First-principles data

PBE+D3(BJ) predicts that cubic TeZn (biaxially strained by +2.4% in the (001) plane) (remark: without LO-TO splitting) has a highest phonon wavenumber at q = 0 (without LO–TO splitting) of 192 1/cm. In the lab, unstrained TeZn (zinc blende, F-43m) shows a highest zone-centre phonon of 177 cm⁻¹ (single crystal, 300 K, off-resonance Raman).
CHGNet 0.3.0 (machine-learned potential) predicts that O₈WZr₃ [P1] (remark: without LO-TO splitting) has a highest phonon wavenumber at q = 0 (without LO–TO splitting) of 582 1/cm.